DFT results

| crystal | space group | case | theory | remark | result | measured |
|---|---|---|---|---|---|---|
| Hf3Ge3Si6N16 | P1, No. 1 | - | r²SCAN | - | electron band mass 0.48 m₀ | - |
| Fe2Co3Pt3 | P-4m2, No. 115 | under uniaxial strain of +2.4% in the [001] direction | GGA-PBEsol | - | magnetic moment per atom 1.51 μ_B/atom | - |
| KLiNb2O6 | R3m | -0.8% biaxial strain in the (0001) plane | GGA-PBE | - | calculated band gap Eg 2.11 eV | - |
| AlPO4 | I-4, No. 82 | -1% isotropic strain within the (001) plane | r²SCAN | without LO-TO splitting | maximum zone-center phonon frequency (no LO-TO splitting) 1112 1/cm | - |
| bcc Fe | Im-3m, No. 229 | - | LDA+SOC | - | near-Fermi-level density of states (DOS, window half-width ≈ 0.2 eV) 0.997 states/eV per atom; Fermi-surface average of vF 3.750 10⁵ m/s; highest spin magnetic moment among all atomic sites 2.196 μ_B | ordered moment 2.18 μB (for Fe, net of 3d and 4s parts, neutron diffraction) |
| PbCdSe2 | R3m, No. 160 | at 1 gigapascals | HSE06@PBE | - | calculated minimum direct energy gap 2.162 eV | - |
| K6HgTe4 | P63mc, No. 186 | - | PBE+D3(BJ) | doubtful: it includes the strain energy of another functional's geometry | E_form -0.93 eV per atom | - |
| LiAg3O2 | R-3m, No. 166 | at 7.5 gigapascals | GGA-PBEsol | - | volume per atom 14.4 Å^3/atom | LiAg3O2 (Ibam) at ambient pressure: volume 14.10 Å³/atom (diffraction) |
| α-WC | - | -3% isotropic strain within the (0001) plane | GGA-PBE | - | near-Fermi-level density of states (DOS, window half-width ≈ 0.2 eV) 0.127 states/eV per atom; E_strain 55.40 meV per atom; average in-plane normal stress (+ tensile, − compressive) -29.75 GPa | - |
| Hf4Al2CO | P-3m1 | - | SCAN | - | density of states at the Fermi level 0.411 states/eV per atom | - |
| corundum-type V2O3 | - | - | GGA-PBE | - | near-Fermi-level density of states (DOS, window half-width ≈ 0.2 eV) 0.948 states/eV per atom; highest spin magnetic moment among all atomic sites 1.342 μ_B | ordered moment 1.2 μB (for V) |
| ordered Zr0.25Ti0.75O2 | C222, No. 21 | under uniaxial strain of +2% in the [001] direction | GFN1-xTB (tight binding) | doubtful | electron band mass 1.28 m₀ | - |
| 14H-SiC | - | +1.5% isotropic strain within the (10-10) plane | Vashishta (force field) | - | E_strain 6.337 meV per atom; average in-plane normal stress (+ tensile, − compressive) 6.329 GPa | - |
| Ge3As4 | P-43m, No. 215 | - | LDA | - | bulk modulus B 56 GPa | - |
| Ta2Mo3Co3 | Amm2 | at 2.5 GPa | GGA-PBE | - | longest Co bond length in the first coordination shell 3.133 Å; (V − V0)/V0 -1.106 % | - |
| SnSiO4 | C2 | +3% uniaxial strain along [001], other dimensions held | MS2 | doubtful | hole effective mass (harmonic mean over directions) 6.345 m₀ | - |